[PBEsol] Au (space group Fm-3m): volume = 17.0 Å3/atom [measured: volume 16.88 Å³/atom (293 K, diffraction)]
[revPBE] Rb2NaCoF6 (space group Fm-3m): volume = 16.9 Å3/atom
[PET-OMat-S (machine-learned potential)] LiMoC2 (space group R-3m): volume = 10.6 Å3/atom
[PBE] ordered GaSb0.75As0.25 (space group P-43m): volume = 28.4 Å3/atom
[RPBE] Heusler MnNi2Sb: volume = 14.6 Å3/atom [measured: volume 13.50 Å³/atom (diffraction)]
[SevenNet-0 (machine-learned potential)] Y2BiO2 (space group I4/mmm): volume = 20.8 Å3/atom
[r2SCAN] rock-salt CdTe: volume = 28.2 Å3/atom [measured: CdTe (F-43m): volume 34.01 Å³/atom (diffraction)]
[PBEsol] CaPd2P2 (space group I4/mmm): volume = 16.3 Å3/atom
[PBE] BaSrHf6O12 (space group R3m): volume = 13.4 Å3/atom
[r2SCAN+D4] Sb2Se2Te (space group R-3m): volume = 29.0 Å3/atom [measured: Sb2Se2Te (R3m): volume 28.79 Å³/atom (diffraction)]
[r2SCAN] C15 SrPt2: volume = 20.0 Å3/atom
[SevenNet-l3i5+D3(BJ) (machine-learned potential)] BiAsSe2Te (space group R3m): volume = 26.3 Å3/atom
[PET-OMAD-S+D3(BJ) (machine-learned potential)] CsPbCl3 (space group Pnma): volume = 30.6 Å3/atom [measured: CsPbCl3 (Pm-3m): volume 35.22 Å³/atom (diffraction)]
[PET-MAD-S 1.6 (machine-learned potential)] Na2Au3 (space group Immm): volume = 22.5 Å3/atom
[PBE] W (space group Im-3m): volume = 16.0 Å3/atom [measured: volume 15.85 Å³/atom (diffraction)]
[LDA] Si3Ge (space group P-4m2): volume = 20.3 Å3/atom